DFT results

The (11-20) surface of PbSnSSe (R3m) (8.4 Å film) was studied in LDA, where its electron affinity equals 3.90 eV.
A neutral titanium vacancy (site 2 of 2) in NbO8Ti3 (#65) (24-atom cell, from the pure elements) was studied in SevenNet-l3i5 (machine-learned potential), where its defect formation energy equals 8.77 eV.
AlGaLu2O6 (#146) was studied in PBE, where its energy of mixing from LuAlO3 and LuGaO3 in the R32 structure equals -3.178 meV/atom.
Within r²SCAN+D3(BJ), a substitutional phosphorus impurity at the selenium site (site 2 of 3) in GaIn3SSe3 (#156) (1 in 12) (remark: doubtful: the moment doesn't fit the electron count, so bands are partly filled on this k-mesh) is found to have a theoretical widest gap near the Fermi level of 0.345 eV and a theoretical gap between filled and empty levels of 0.000 eV.
ferroelectric lithium tantalate was studied in PBEsol, where its volume equals 10.5 Å³ per atom. When it is measured, the volume is 10.56 Å³/atom (diffraction).
Within PBE+D3(BJ), a neutral native selenium interstitial in Se (selenium) (#152) (27-atom cell) is found to have a theoretical widest gap near the Fermi level of 0.384 eV and a theoretical gap between filled and empty levels of 0.384 eV. In experiments on undoped Se (hexagonal (grey, metallic), P3121), the band gap is 1.79 eV (300 K).
Within HSE06+D3(BJ), a substitutional germanium impurity at the phosphorus site in hexagonal lithium phosphide (under +2% of biaxial strain in the (0001) plane, 12.5% Ge) is found to have a theoretical widest gap near the Fermi level of 0.755 eV and a theoretical gap between filled and empty levels of 0.000 eV.
Within r²SCAN, InN2Y (#123) is found to have a volume of 13.8 Å³ per atom.
Ag4BrCl4Cs2I (#6) was studied in HSE06, where its theoretical band gap equals 3.43 eV.
A substitutional gallium impurity at the germanium site in GeN4SnZn2 (#7) (1 in 4) was studied in PET-OMat-S+D3(BJ) (machine-learned potential), where its substitution energy equals 0.64 eV.
Within PBE, the (010) Co2Si2TiV surface (#11) (5.5 Å film) is found to have a density of states within about 0.2 eV of the Fermi level of 1.316 states/eV per atom.
the (11-20) C2NbTa surface (#187) (9.1 Å film) was studied in r²SCAN (remark: doubtful: it includes the strain energy of another functional's geometry), where its surface energy equals 2.57 J/m².
Within SevenNet-0 (machine-learned potential), a neutral aluminum vacancy (site 3 of 3) in Al3O6Sc (#146) (40-atom cell, from the pure elements) is found to have a defect formation energy of 11.05 eV.
C substituting for N in rock-salt TiN (Fm-3m) (1 in 16) was studied in PBEsol, where its lattice constant a equals 4.211 Å, its mean distance from the doped site to its 6 nearest neighbours equals 2.091 Å and its change in volume per atom equals 0.364 %.
the (11-20) CdSe2Zn surface (#156) (6.2 Å film) was studied in rev-vdW-DF2, where its electron affinity equals 4.22 eV.
Within vdW-DF-cx, Nb substituting for Hf (6-fold site) in Hf2Zr2N3 (R3m) (1 in 8) (remark: doubtful: the average over energy may be far from the value at the Fermi level itself, and can even change the other way) is found to have a density of states within about 0.4 eV of the Fermi level of 0.412 states/eV per atom.
P substituting for Ge (site 1 of 3) in SnGe (P3m1) (1 in 12) was studied in PBEsol, where its substitution energy equals 0.28 eV.
CdO6Sn2Zn (#8) was studied in PBE+D3, where its energy of formation equals -1.37 eV per atom.
A neutral silicon vacancy (next to 1 Co, 1 Ir, 2 Ni and 6 Si) in CoIrNiSi6 (#44) (36-atom cell) was studied in PBEsol, where its mean outward shift of the defect site's first shell of neighbours equals -0.021 Å and its largest shift of a host atom equals 0.131 Å.
A substitutional lithium impurity at the zinc site in Se3TeZn4 (#215) (1 in 16) was studied in MACE-MPA-0+D3(BJ) (machine-learned potential), where its substitution energy equals -0.76 eV.
Within PBEsol, a neutral nickel antisite on the aluminum site in CsCl-type nickel monoaluminide (32-atom cell) is found to have a mean outward shift of the defect site's first shell of neighbours of 0.014 Å and a largest shift of a host atom of 0.057 Å.
the (010) CoGe2Ni surface (#26) (17.8 Å film) was studied in PBE, where its surface energy equals 1.77 J/m².
The (10-10) surface of wurtzite AlN (P63mc) (5.4 Å film) was studied in LDA, where its ionization potential equals 5.99 eV. Experimentally, AlN (P63mc) has an ionisation energy of 9.5 eV (air-exposed epitaxial film, unchanged after sputter and anneal, synchrotron ARUPS).
Within MACE-MPA-0+D3(BJ) (machine-learned potential), Na2NbO6Ta (#5) is found to have an energy of formation of -2.66 eV per atom.